Ag4CuAuV2Te8 (I-4m2) was studied in r²SCAN, where its formation energy equals -0.23 eV per atom. InSbSSe2 (P3m1) (-0.5% strain applied along the [11-20] axis) was studied in r²SCAN+D3(BJ), where its onset of strong absorption (10 per μm) equals 1.762 eV, its reflectance at 589 nm equals 47.96 %, its refractive index at 589 nm equals 4.637, its extinction coefficient at 589 nm equals 1.966, its refractive index at 193 nm equals 1.063 and its extinction coefficient at 193 nm equals 1.643. tetradymite-type Bi2SeTe2 (R-3m) was studied in r²SCAN+rVV10, where its bulk modulus equals 31 GPa. When Bi2SeTe2 (alloy, R-3m) is measured, the bulk modulus is 38.3 GPa (synchrotron powder diffraction). ordered RhAl1.5In1.5 (Pmc21) was studied in v2-sregTM, where its density of states within about 0.4 eV of the Fermi level equals 0.360 states/eV per atom. In2GaTeSe2 (Cm) (under uniaxial strain of -3% in the [100] direction, other dimensions fixed) was studied in HSE06+D3, where its calculated smallest direct gap equals 1.467 eV. Within MS1, Pd6Pt (C2/m) is found to have a volume of 14.6 Å³ per atom. Ti2Ag3 (I4/mmm) (at a pressure of 5 GPa) was studied in HSEsol, where its volume equals 16.1 Å³ per atom. elemental fluorine (Cmce) was studied in rVV10, where its calculated smallest direct gap equals 2.598 eV. CeIrAl4Ga2 (P4/mmm) (at 6 GPa) was studied in GGA-PBEsol, where its density of states within about 0.2 eV of the Fermi level equals 0.794 states/eV per atom. Within TM, Cu5Hg2Al (I4/mmm) (remark: doubtful: the cell isn't fully relaxed) is found to have a formation energy of 0.00 eV per atom. Within r²SCAN, ordered Hg0.2Mg0.8S0.4Te0.6 (R3m) is found to have a density of 4.216 g/cm³, a mean distance to the nearest neighbour of 2.599 Å, a lattice constant a of 4.357 Å, a lattice constant c of 53.52 Å and a mean distance from the Mg site to its 4 nearest neighbours of 2.651 Å. Within r²SCAN+D3(BJ), C6H8Cl4Hg2N2 (P-1) is found to have a formation energy of -0.32 eV per atom. Within DFT-LDA, Cu2InAlO4 (P2/m) is found to have a volume of 11.5 Å³ per atom. HfZrSnSe6 (R-3) (R-3 configuration, 100% heteroatomic pairs) was studied in rev-vdW-DF2, where its density of states within about 0.4 eV of the Fermi level equals 0.284 states/eV per atom and its energy relative to the R3 order equals -0.266 meV/atom. Within BLYP, YAgSn (P63mc) is found to have a density of states within about 0.2 eV of the Fermi level of 0.166 states/eV per atom. Within DFT-LDA, SrPtO3 (Imma) (remark: doubtful: it includes the strain energy of another functional's geometry) is found to have a formation energy of -1.85 eV per atom.